DFT results

Formula & Symmetry & System & Theory & Cell volume per atom [Å³/atom] & experiment \\
\hline
Pt$_{3}$PdGeSi$_{3}$ & Pm, #6 & +1.5% (010) biaxial strain & PET-OMAD-S (machine-learned potential) & 15.2 & - \\
ordered In$_{0.25}$Ga$_{0.75}$Te & P3m1, #156 & +2% (0001) biaxial strain & PBE+D3(BJ) & 31.7 & - \\
AlB$_{5}$P$_{6}$ & Amm2, #38 & - & PBE+D3(BJ) & 16.3 & - \\
B1 TaC & - & - & revPBE & 11.3 & volume = 11.04 Å³/atom (diffraction) \\
ordered BiSbSe$_{1.5}$Te$_{1.5}$ & Cm, #8 & - & PET-MAD-S 1.6+D3(BJ) (machine-learned potential) & 30.9 & - \\
MgZnO2 & P-4m2 & - & PET-OMat-S (machine-learned potential) & 12.3 & - \\
MnNiP$_{2}$S$_{6}$ & C2, #5 & -3.6% (001) biaxial strain & DFT-LDA & 16.3 & - \\
α-GeSe & Pnma & -3% uniaxial strain along [001] & DFT-LDA & 21.2 & unstrained GeSe (Pnma): volume = 22.91 Å³/atom (diffraction) \\
NbWS$_{4}$ & Cm, #8 & uniaxial [001] strain of +1.6% & PBE+D3(BJ) & 18.0 & - \\
Ti$_{2}$NbN$_{3}$ & I4/mmm, #139 & - & PET-OMAD-S (machine-learned potential) & 9.7 & - \\
V$_{2}$MoNiSi$_{2}$ & R3m, #160 & - & GGA-PBEsol & 13.7 & - \\
TaCo3 & R-3m & at 10 GPa & PET-OMAD-S (machine-learned potential) & 11.1 & TaCo3 (R-3m) at ambient pressure: volume = 12.21 Å³/atom (diffraction) \\
In$_{2}$Ga & Fmmm, #69 & atomic ordering with Fmmm symmetry & GGA-PBEsol & 23.0 & - \\
LiSrNb$_{2}$O$_{6}$ & Cmmm, #65 & - & GGA-PBE & 12.7 & - \\
rock salt CaO & - & +1% (001) biaxial strain & rigid-ion Morse (force field) & 13.8 & unstrained CaO (Fm-3m): volume = 13.97 Å³/atom (293 K, diffraction) \\
CdV$_{2}$O$_{4}$ & I4$_{1}$/a, #88 & - & PBE+U & 12.4 & CdV2O4 (Fd-3m): volume = 11.74 Å³/atom (diffraction) \\
wurtzite InN & P63mc & - & GFN1-xTB (tight binding) & 17.4 & volume = 15.39 Å³/atom (diffraction) \\
hcp Ag & P63/mmc & -1.5% biaxial strain in the (0001) plane & SCC-DFTB (tight binding) & 19.0 & unstrained Ag (P63/mmc): volume = 17.81 Å³/atom (diffraction) \\
Sr$_{2}$LaBiO$_{6}$ & P4/mmm, #123 & - & GGA-PBEsol & 16.9 & - \\
purple plague (Al$_{2}$Au) & - & - & EAM (force field) & 19.9 & volume = 18.00 Å³/atom (diffraction) \\
SbBN2 & R3m & - & r²SCAN & 10.6 & - \\
BSb & F-43m, #216 & - & GGA-PBEsol & 17.8 & - \\
BAl2N3 & P3m1 & at 3 GPa & GGA-PBEsol & 8.9 & - \\
CoAl$_{3}$ & Pm-3m, #221 & uniaxial [111] strain of +3% & MEAM (force field) & 14.0 & - \\